Simulation summary

Crystal & Space group & Case & Method & Result & expt. \\
\hline
Ta₂CrFeRu₂ & C2/m & +3% uniaxial strain along [100] & MACE-MPA-0 (machine-learned potential) & E_strain 8.220 meV per atom; σ_uniaxial (tensile > 0) 5.928 GPa & - \\
Gd₃Pb₇ & Cmmm & - & HSE06 hybrid DFT & V/N 29 Å³ per atom & - \\
Ag₂TcFCl₅ & I4mm & - & TASK & theoretical energy gap 0.0 eV & - \\
Ca₂MgPt₄Ge₃ & P4̄m2 & - & MS-B86bl & D(E) averaged from about 0.2 eV below to about 0.2 eV above E_F 0.566 states/eV per atom & - \\
Co2Ni2Cu3 & Imm2 & at 8 GPa & r2SCAN meta-GGA & D(E) averaged from about 0.2 eV below to about 0.2 eV above E_F 0.745 states/eV per atom; spin polarization near the Fermi level -59.61 %; highest spin magnetic moment among all atomic sites 1.883 μB & - \\
Hg3Zn4S5Se2 & R3m & - & r2SCAN meta-GGA & V/N 23 Å³ per atom & - \\
CsLiGeF₆ & P312 & - & PBE0 & theoretical energy gap 9.2 eV & - \\
ZnV2O6 & Amm2 & - & MACE-MPA-0+D3(BJ) (machine-learned potential) & V/N 15 Å³ per atom & ZnV2O6 (C2): volume 11.07 Å³/atom (diffraction) \\
Fe3Ge & Fm-3m & +1.5% uniaxial strain along [111], other dimensions held & DFT (PBEsol) & element-resolved orbital moment for the most magnetic element 0.032 μB; E_strain 3.143 meV per atom; σ_uniaxial (tensile > 0) 5.763 GPa & - \\
ScIn₃C₃ & P6₃/mmc & on the lattice of ScGa3C3 & evGW0@r2SCAN & theoretical energy gap 1.3 eV & - \\
LaAlTeSe & Pm & -2.25% uniaxial strain along [010], other dimensions held & HSE06 hybrid DFT & theoretical energy gap 0.6 eV & - \\
Mn₃CoNi₄ & P4/mmm & - & WC & D(E) averaged from about 0.2 eV below to about 0.2 eV above E_F 1.270 states/eV per atom; spin polarization near the Fermi level 16.07 %; highest spin magnetic moment among all atomic sites 1.731 μB & - \\
LiScTe₂ & Pmma & - & r2SCAN meta-GGA & ΔE vs. P3̄m1 order 69.19 meV per atom & - \\
wurtzstannite copper zinc silicon selenide & - & - & DFT (PBEsol) & V/N 21 Å³ per atom & - \\
WSSe & P3m1 & - & r2SCAN+D3(BJ) & theoretical energy gap 0.5 eV & WSSe (P3m1): optical gap 1.9 eV (film, 1 layer, 0 K, photoluminescence) \\
LaAg3O4 & Pm-3n & on the lattice of LaCu3O4 & r2SCAN meta-GGA & D(E) averaged from about 0.4 eV below to about 0.4 eV above E_F 0.290 states/eV per atom & - \\